Calculations on SrPtCuZn [#160] (+1.6% uniaxial strain along [1-100]) with PET-OMat-S (machine-learned potential) yield a volume of 22.3 Å³ per atom.

With r2SCAN, we obtain for NiHfZrSi3 [Amm2] a volume of 16.2 Å³ per atom.

With SG4, we obtain for SrPbF<sub>6</sub> [#148] a volume of 21.7 Å³ per atom. Experimentally, SrPbF6 (P42/mmc) has a volume of 15.20 Å³/atom (diffraction).

With N12, we obtain for AuNi2Sn [P4/mmm] a volume of 14.3 Å³ per atom.